crystal; symmetry; theory; average volume per atom [Å³ per atom]; experimental value
Ag3In5; P6_3/mcm, no. 193; DFT-r2SCAN; 22.6; -
Ti6Mn5Ru; Immm, no. 71; DFT-r2SCAN; 14.0; -
W3Ir5; Cmmm, no. 65; DFT-r2SCAN; 14.7; -
KCeAgS3; Cmcm, no. 63; r2SCAN+rVV10; 24.7; -
LaSc2Mg3; P4/mmm, no. 123; DFT-r2SCAN; 25.8; -
C6H10Cu4I4N8S2; P-1; r2SCAN+rVV10; 14.3; volume 14.90 Å³/atom (100 K, diffraction)
ThCoSn; P-62m; DFT-r2SCAN; 21.0; -
AgSn2Se4; Fd-3m, no. 227; r2SCAN+rVV10; 26.3; -
PdIrTeO6; P-31c, no. 163; DFT-r2SCAN; 11.7; -
Er5Si3; P6_3/mcm, no. 193; DFT-r2SCAN; 23.5; -
Mn2OF3; Imma; r2SCAN+U; 11.9; -
Cs2CoMnSe4; C2/c, no. 15; r2SCAN+rVV10; 30.4; -
Cs5PdAuO2; P4/mmm, no. 123; r2SCAN+rVV10; 35.7; -
Sr5Mg4Zn; P4/mmm; DFT-r2SCAN; 35.3; -
MnPd6Cu5; Cmmm, no. 65; DFT-r2SCAN; 13.5; -
Bi5CoFe4O15; P1, no. 1; r2SCAN+U; 12.5; -
BaAu2GaSn; P4/nmm, no. 129; DFT-r2SCAN; 24.6; -
Ca8Mg2Ni; C2/m, no. 12; DFT-r2SCAN; 34.0; -
Ba3Fe2IrO9; P6_3mc, no. 186; r2SCAN+U; 13.6; -
Sr2Ir2Sn; C2/c, no. 15; DFT-r2SCAN; 24.8; -
Tl2FeCl3F; Immm, no. 71; r2SCAN+U+rVV10; 23.7; -
BaSr4Ca; P4/mmm, no. 123; DFT-r2SCAN; 55.2; -
SrCrNpO6; P-31c, no. 163; DFT-r2SCAN; 14.5; -
CaPtAl9; P6_3/mmc, no. 194; DFT-r2SCAN; 18.4; -
Pt2NbAl; P4/mmm, no. 123; DFT-r2SCAN; 15.2; -
BiHfSe; P3m1, no. 156; r2SCAN+rVV10; 26.9; -
Mn3Co5; Cmmm, no. 65; DFT-r2SCAN; 11.6; -
CsRbCuF6; C2; DFT-r2SCAN; 21.8; -
Nb2Zn3Al3; Pmmm, no. 47; DFT-r2SCAN; 15.2; -
Sc3IrSi3; C2/m; DFT-r2SCAN; 17.4; -
MgRuP; Pnma, no. 62; DFT-r2SCAN; 14.6; -
LaRhBi2; I4/mmm, no. 139; r2SCAN+rVV10; 26.5; -